First-principles data

We ran DFT (LDA) on KNa2Au3C6 [C2/m] and found that its average volume per atom is 18.4 Å³/atom.
We ran DFT (r2SCAN) on AgNi₂Si [P4/mmm] and found that its average volume per atom is 12.3 Å³/atom.
When As₂C₂Nb₅Ti [Amm2] is calculated with DFT (PBEsol), the average volume per atom is 14.3 Å³/atom.
When InPd₃ [Pm3̄m] is calculated with DFT (r2SCAN), the average volume per atom is 16.0 Å³/atom.
When hexagonal InGaO3 [P63/mmc] is calculated with MACE-MPA-0 (machine-learned potential), the average volume per atom is 12.0 Å³/atom. In the lab, it shows a volume of 11.42 Å³/atom (diffraction).
We ran DFT (PBEsol) on CoFeLa₂O₆ [R3̄] and found that its average volume per atom is 11.2 Å³/atom.
When ScHfPd6 [P4/mmm] is calculated with DFT (PBEsol), the average volume per atom is 15.4 Å³/atom.
When MgSb₄Sr₄Zn [Cm] is calculated with DFT (r2SCAN), the average volume per atom is 33.3 Å³/atom.
We ran DFT (PBEsol) on BaPt2Zn2 [I4/mmm] and found that its average volume per atom is 20.3 Å³/atom.
We ran hybrid DFT (HSE06) on Mg₄O₃Se [Pm3̄m] and found that its average volume per atom is 12.5 Å³/atom.
When CdMg₂S₂Se [Cm] is calculated with PET-OMAD-S (machine-learned potential), the average volume per atom is 24.4 Å³/atom.
When AgRh₂Sr₆ [P3̄1m] is calculated with DFT (r2SCAN), the average volume per atom is 38.9 Å³/atom.
We ran DFT (r2SCAN) on Cd₂HgSTe₄Zn₂ [C2] and found that its average volume per atom is 30.2 Å³/atom.
When Ba2P [Fd-3m] is calculated with DFT (r2SCAN), the average volume per atom is 50.0 Å³/atom.
We ran SevenNet-l3i5 (machine-learned potential) on BaHf₂O₆Pb [Imm2] and found that its average volume per atom is 14.7 Å³/atom.
We ran DFT (r2SCAN) on Al₄InP₂Sb₃ [Imm2] and found that its average volume per atom is 26.6 Å³/atom.
When SrCaAg [C2/m] is calculated with PET-OMat-S (machine-learned potential), the average volume per atom is 35.6 Å³/atom.
When Cu₃Rh [I4/mmm] is calculated with r2SCAN+SOC, the average volume per atom is 12.2 Å³/atom.
We ran hybrid DFT (HSE06) on HfNbSn₂TaZr [C2] and found that its average volume per atom is 20.9 Å³/atom.
We ran DFT (PBEsol) on Pt₂Rh [I4₁/amd] and found that its average volume per atom is 14.5 Å³/atom.
We ran hybrid DFT (HSE06) on AsO₅Ta [P4/n] and found that its average volume per atom is 12.6 Å³/atom.
When Al₄GaN₅ [Imm2] is calculated with DFT (PBEsol) (remark: doubtful: it relaxed to a cell whose proportions differ from the given one's by over 8%), the average volume per atom is 10.7 Å³/atom.
When BaCuScSe₃ [Cmcm] is calculated with MACE-MPA-0 (machine-learned potential), the average volume per atom is 24.6 Å³/atom.
We ran PET-MAD-S 1.6 (machine-learned potential) on AlLa₃S₆ [R3] and found that its average volume per atom is 25.5 Å³/atom.
When O₃Te [R3̄c] is calculated with hybrid DFT (HSE06), the average volume per atom is 11.5 Å³/atom. When it is measured, the volume is 11.27 Å³/atom (diffraction).
We ran hybrid DFT (HSE06) on S₂TeZn₃ [P3m1] and found that its average volume per atom is 22.8 Å³/atom.
When GaLiSe₂ [P4̄m2] is calculated with DFT (r2SCAN), the average volume per atom is 23.0 Å³/atom. Experiment gives GaLiSe2 (Pna21) a volume of 22.98 Å³/atom (diffraction).
We ran PET-OMat-S (machine-learned potential) on CaGeZn [P6₃/mmc] and found that its average volume per atom is 21.8 Å³/atom.
When Bi₄Cl₄S₂SeTe [Cm] is calculated with HSE06+D3, the average volume per atom is 30.5 Å³/atom.
When Ge₅SSe₃Te [R3m] is calculated with DFT (PBEsol), the average volume per atom is 22.2 Å³/atom.
When BCo₂ [I4/mcm] is calculated with CHGNet 0.3.0 (machine-learned potential), the average volume per atom is 8.7 Å³/atom. In the lab, BCo2 (I4/mcm) shows a volume of 8.85 Å³/atom (diffraction).
We ran DFT (r2SCAN) on Mo₂TaW₆ [Imm2] and found that its average volume per atom is 16.1 Å³/atom.